As measured, unstrained LaNbO4 (C2/c) has a volume of 13.85 Å³/atom (diffraction). MACE-MPA-0 (machine-learned potential) predicts that fergusonite LaNbO4 (ε_biax = -1% in the (010) plane) has an average volume per atom of 14.3 Å³/atom. SevenNet-l3i5 (machine-learned potential) gives La2NiHfO6 (P4/mmm, No. 123) an average volume per atom of 13.1 Å³/atom. GFN1-xTB (tight binding) predicts that ordered Si0.5Ge0.25Sn0.25 (P3m1, No. 156) (+1.5% strain applied along the [11-20] axis) has an average volume per atom of 24.9 Å³/atom. Experimentally, ZnO (P63mc) has a volume of 11.80 Å³/atom (diffraction). SCAN predicts that zincblende ZnO has an average volume per atom of 11.8 Å³/atom. In experiments on In5Cl9 (R-3c) at ambient pressure, the volume is 28.01 Å³/atom (diffraction). PET-OMat-S (machine-learned potential) predicts that In5Cl9 (R-3c, No. 167) (at p = 1.5 GPa) has an average volume per atom of 27.2 Å³/atom. Experimentally, GeTe (Fm-3m) at ambient pressure has a volume of 27.27 Å³/atom (diffraction). MACE-MPA-0 (machine-learned potential) predicts that α-GeTe (R3m) (at 1.5 GPa) has an average volume per atom of 27.2 Å³/atom. rev-vdW-DF2 gives GaB5N3P3 (P3m1, No. 156) (at p = 4.5 GPa) an average volume per atom of 9.5 Å³/atom. DFT-PBE gives Y3Fe4Sn4 (Immm, No. 71) an average volume per atom of 20.8 Å³/atom. DFT (LDA) predicts that SnMgO2 (P4/nmm, No. 129) has an average volume per atom of 16.6 Å³/atom. Experiment gives Al (Fm-3m) a volume of 16.41 Å³/atom (diffraction). SevenNet-l3i5 (machine-learned potential) gives Al an average volume per atom of 16.5 Å³/atom. As measured, Ni (Fm-3m) has a volume of 10.94 Å³/atom (diffraction). DFT-PBEsol gives bcc Ni an average volume per atom of 10.6 Å³/atom. DFT-r2SCAN gives RuCuAl12 (Amm2, No. 38) (at p = 10 GPa) an average volume per atom of 14.3 Å³/atom.